DFT results

DFT-PBEsol predicts that Se substituting for S (site 3 of 4) in Cd5HgS4Te2 [P1] (1 in 16) has a substitution energy of 0.09 eV.
r²SCAN+D3(BJ) predicts that neutral Hg on the Cd site (next to 3 Se and 1 Te) in Cd2HgSeTe2 [P3m1] (supercell size: 36 atoms, reference: pure elements) (remark: doubtful: it includes the strain energy of another functional's geometry) has a formation energy of 0.92 eV.
DFT-PBEsol predicts that W at the vanadium position (site 2 of 4) in V3S5 [P-1] (1 of 12 replaced) has a density of states within about 0.4 eV of the Fermi level of 0.573 states/eV per atom, a spin polarisation near the Fermi level of 8.44 %, a net spin moment of the cell of 4.167 μB and a largest spin moment on one atom of 1.394 μB.
mBEEF predicts that Ta3Mo5 [I4/mmm] (remark: doubtful: it includes the strain energy of another functional's geometry) has a formation energy of -0.16 eV/atom.
DFT-PBEsol predicts that Nd2Cu2Cd [Cmmm] has a density of states within about 0.2 eV of the Fermi level of 2.689 states/eV per atom, a spin polarisation near the Fermi level of 77.91 % and a largest spin moment on one atom of 3.337 μB.
DFT-HSE06 gives a neutral F interstitial in MnIn2SnO6 [R-3] (30-atom cell) (remark: not the ground state) a density of states within about 0.4 eV of the Fermi level of 0.001 states/eV per atom, a net spin moment of the cell of 14 μB and a largest spin moment on one atom of 4.418 μB.
DFT-PBEsol gives a Mg3S2Se(100) slab [Immm] (5.6 Å thick) an ionization potential of 4.65 eV.
optPBE-vdW gives Zn at the Al position in LaNiAl [P2_1/c] (1 of 8 replaced) a density of states within about 0.4 eV of the Fermi level of 0.734 states/eV per atom.
DFT (LDA) gives a neutral N interstitial in VIr7 [Fm-3m] (32-atom supercell) a density of states within about 0.4 eV of the Fermi level of 0.775 states/eV per atom.
r²SCAN+D3(BJ) gives scandium(III) selenide [R-3m] a volume of 24.0 Å³/atom.
HSE06+D3 predicts that VSe2 [R3m] has a volume of 20.4 Å³/atom.
r²SCAN+D3(BJ) predicts that AgInP2Se6 [P-31c] has a hole mass (harmonic mean over directions) of 0.842 m_e.
optB86b-vdW gives Ca2Zn3Al [Cm] a density of states within about 0.2 eV of the Fermi level of 0.469 states/eV per atom.
PET-OMat-S (machine-learned potential) gives TiWNiCu [P4mm] a bulk modulus of 178 GPa.
r²SCAN+D3(BJ) gives a 2D form of CuTeSeCl [P2_1/c] (N = 2 layers) an ionization potential of 5.41 eV.
MS-B86bl gives Sc at the Co position in fct CoPt (1 of 16 replaced) (remark: doubtful: it includes the strain energy of another functional's geometry) a substitution energy of -2.45 eV.
DFT-HSE06 gives the (001) surface of MgNiO3 [Pnma] (4.9 Å film) an ionization potential of 7.12 eV.
PET-MAD-S 1.6 (machine-learned potential) gives PdAu3In2 [C2/m] a bulk modulus of 89 GPa.
DFT-r2SCAN predicts that the (110) surface of LiZrRhSn [F-43m] (4.5 Å film) has a mean distance to the nearest neighbour of 2.569 Å, a distance between the film's outermost nuclei of 5.164 Å and a shortest distance between two atoms of 2.413 Å.
DFT-HSE06 gives an YBiO3(0001) slab [R-3] (9.8 Å thick) a computed band gap of 3.86 eV. Measurements on YBiO3 (defective fluorite-type cubic, Fm-3m) find a smallest direct gap of 3.6 eV (film, spectroscopic ellipsometry and optical transmission).
HSE06+D3(BJ) predicts that a 2D form of TaWS4 [Pmmn] (N = 2 layers) has a work function of 6.10 eV.
DFT-r2SCAN gives TaNb2Ge2 [P4/mbm] a density of states within about 0.4 eV of the Fermi level of 0.501 states/eV per atom.
HSEsol predicts that a Hf2Sb(001) slab [I4/mmm] (9.4 Å thick) has a computed band gap of 0.00 eV.
DFT-r2SCAN predicts that Cr at the Nb position in A15 Nb3Ir (1 of 24 replaced) (remark: doubtful) has a net spin moment of the cell of 1.775 μB.
r²SCAN+D3(BJ)-ATM gives a neutral vacancy on the Cl sublattice in elpasolite Cs2NaSbCl6 (40-atom supercell) a computed gap between filled and empty levels of 1.196 eV.
DFT-r2SCAN gives Se substituting for B in YB6 [Pm-3m] (1 in 24) a density of states within about 0.4 eV of the Fermi level of 0.138 states/eV per atom.
DFT (LDA) predicts that a neutral H interstitial in cubic diamond (carbon) (54-atom supercell) (remark: doubtful: the moment doesn't fit the electron count, so bands are partly filled on this k-mesh) has a computed widest gap near the Fermi level of 1.131 eV and a computed gap between filled and empty levels of 0.000 eV. In the lab, undoped C (diamond, Fd-3m) shows a band gap of 5.5 eV.
WC predicts that AlGaBi2O8 [Immm] (remark: doubtful: it includes the strain energy of another functional's geometry) has an energy of mixing from GaBiO4 and AlBiO4 in the Cmmm structure of 2.086 meV/atom.
SevenNet-0 (machine-learned potential) gives a neutral vacancy on the Ge sublattice (site 3 of 10) in SnGe5 [P3m1] (Sn-rich limit, 48-atom supercell) (remark: doubtful: a label or description may not fit the structure that was computed) a formation energy of 0.53 eV.
DFT-r2SCAN gives ScTi5N6 [C2/m] a density of states within about 0.4 eV of the Fermi level of 0.382 states/eV per atom.
r²SCAN+rVV10 predicts that a LiTl2TiCl6(10-10) slab [R-3] (8.0 Å thick) has a magnetic moment of 0.10 μB/atom.
DFT-PBEsol predicts that a CaZnIn(10-10) slab [P-62m] (12.6 Å thick) has a computed band gap of 0.00 eV.